DFT results

GeSi2N4 in Pm, monoclinic; PET-OMAD-S (machine-learned potential); ΔEf: -0.88 eV atom⁻¹
La3Pb7 in Cmmm, orthorhombic, (100) surface, 9.5 Å film; DFT (r2SCAN) (remark: doubtful); DOS within ~0.2 eV of EF: 0.540 states/eV per atom
TiTaAl4 in Amm2, orthorhombic; PET-OMat-S (machine-learned potential) (remark: without LO-TO splitting); highest optical phonon frequency at Γ: 343 cm^-1
FeCoNi in Imm2; SevenNet-0 (machine-learned potential); bulk modulus K: 123 GPa; vs measured: FeCoNi (alloy, Fm-3m): bulk modulus = 177 GPa (from single-crystal sound velocities)
NiWO4 in P2/c, monoclinic, (001) surface, 5.0 Å film; DFT (PBE); largest local magnetic moment (spin contribution): 1.555 Bohr magnetons
β-V2O5; rev-vdW-DF2; average volume per atom: 11.6 Å^3/atom; vs measured: V2O5 (Pmmn): volume = 12.65 Å³/atom (diffraction)
RuGe in Pm-3m, cubic, neutral ruthenium antisite on the germanium site (Ru_Ge), 32-atom cell, Ru-rich; DFT (r2SCAN) (remark: doubtful); formation enthalpy: 1.52 eV
In7Mo in Im-3m, cubic; DFT (PBE) (remark: not the ground state; doubtful: the cell and its end members may not have kept one structure); mixing energy relative to Mo and In in the Im-3m structure: 318.6 meV per atom
Sn2SiGe3 in Cm, monoclinic; DFT (PBEsol); average volume per atom: 25.9 Å^3/atom
SrCu2S2 in I4/mmm, tetragonal, (101) surface, 10.7 Å film; DFT-LDA (remark: doubtful: it includes the strain energy of another functional's geometry); surface energy γ: 0.76 J/m2
KNaBi2Hf4O12 in Pmm2; DFT (PBEsol); harmonic mean of the directional hole effective masses: 1.764 m_0
HfZrTi2N4 in I-4m2, tetragonal, neutral titanium vacancy defect (Vac_Ti) (site 1 of 2), 32-atom cell, from the pure elements; DFT (PBE); formation enthalpy: 2.40 eV